Task: estimate the GGA-PBE result for KO3 (I4/mcm) (compare: mixture).
Answer: volume in PBE 17.71 Å³ per atom, formation energy in PBE -0.639 eV per atom and largest moment on an atom in PBE 0.28 μB
Experimentally, KO3 (I4/mcm) has a volume of 16.64 Å³/atom (253 K, diffraction) and a formation enthalpy of -260.2 kJ/mol (298 K).

Task: estimate the r²SCAN result for MgNiRhGa (F-43m).
Answer: energy of formation -0.51 eV/atom

Q: What does r2SCAN+U give for PbNiPdF6 (P2_1)?
A: The energy of formation is -2.04 eV/atom.

Task: estimate the HSE result for LaVO4 (P3121).
Answer: theoretical band gap 5.02 eV
Experimentally, LaVO4 (P21/c) has an optical gap of 3.4 eV (roughly, from a Tauc plot that assumes an indirect gap, at room temperature, by diffuse reflectance, on a polycrystal).

Q: What does GGA-PBE give for Cs2Pt (P4_2/mnm)?
A: The theoretical least direct gap is 1.29 eV.

Q: What does r²SCAN give for Ti4As3 (I-43d)?
A: The volume is 16.1 Å³/atom.

Q: What does GGA-PBE give for LiSr2TcO6 (I4/m)?
A: The energy of formation is -2.19 eV/atom.

Task: estimate the r²SCAN result for Rb2Te (P6_3/mmc).
Answer: volume 42.8 Å³/atom

Q: What does r²SCAN give for C14 TiZn2 (P6_3/mmc)?
A: The net moment is 0.46 μB/atom.

Q: What does r²SCAN give for Ir2MnAl (P4/mmm) (remark: the magnetic order is undecided)?
A: The net moment is 0.00 μB/atom.

Q: What does HSE give for NaNiO2 (C2/c)?
A: The largest atomic moment is 0.88 μB, the magnetisation is 0.30 T and the lead of parallel spins over the best other order is 0.0 meV per magnetic atom.
As measured, NaNiO2 (monoclinic Jahn-Teller distorted layered structure, C2/m) has an ordered moment of 1 μB (powder, for Ni, neutron diffraction).

Q: What does r2SCAN+rVV10 give for Ag2ZnF4 (I4/mmm)?
A: The volume is 13.4 Å³/atom.

Task: estimate the r²SCAN result for SrSiO3 (Pna2_1).
Answer: volume 14.2 Å³/atom
In the lab, SrSiO3 (C2/c) shows a volume of 14.92 Å³/atom (293 K, diffraction).

Q: What does GGA-PBE give for K2ZrF6 (P-3m1)?
A: The density is 3.06 g/cm³, the energy above competing phases is 11 meV/atom and the cohesive energy is 5.05 eV/atom.
Experimentally, K2ZrF6 (monoclinic, C2/c) has a density of 3.58 g/cm³.

Q: What does r²SCAN give for MoZnB (Cmcm)?
A: The bulk modulus is 188 GPa.

Task: estimate the r²SCAN result for AgBa2F6 (I4/mmm).
Answer: volume 16.2 Å³/atom

Task: estimate the HSEsol result for Cs2SiAs2 (Ibam).
Answer: energy of formation -0.56 eV/atom

Task: estimate the r²SCAN result for Y3C6S2 (P-3m1).
Answer: density 4.20 g/cm³, cohesive energy 6.61 eV/atom and states at Fermi level 0.33 per eV per atom

Q: What does r²SCAN give for Cr2OsSi (F-43m)?
A: The energy of formation is -0.17 eV/atom.

Q: What does r2SCAN+U give for Ca2FeGaO5 (Ima2)?
A: The largest atomic moment is 3.88 μB, the magnetisation is 0.00 T and the lead of parallel spins over the best other order is -215 meV per magnetic atom.

Q: What does r²SCAN give for Mn3Ir3BeGe2 (P-62m)?
A: The net moment is 1.44 μB/atom.

Q: What does r2SCAN+rVV10 fit to orders, mean field give for Rb2CrBr2Cl2 (Cmce)?
A: The mean-field Curie temperature by the fit to orders is 473 K.

Task: estimate the r²SCAN result for BeP2O6 (C2).
Answer: energy of formation -2.50 eV/atom

Task: estimate the r2SCAN+rVV10 result for CoAsTe (Pmn21).
Answer: density 7.95 g/cm³, energy above competing phases 18 meV/atom, cohesive energy 3.76 eV/atom and states at Fermi level 0.16 per eV per atom